First-principles data

formula; symmetry; case; lab value; functional; result
Pb3Zr2HfO9; P3m1; -; -; DFT (PBEsol); calculated smallest direct gap 2.997 eV
ZrV2S4Se2; P-3m1; -2.25% (0001) biaxial strain, out-of-plane dimension fixed; -; HISS; calculated band gap 0.00 eV
rutile (titanium dioxide); -; -; volume 10.38 Å³/atom (diffraction); MS-PBEl; volume 10.7 Å³ per atom
LiBa2AgAs2; P-6m2; -; -; DFT-LDA; formation energy -0.91 eV per atom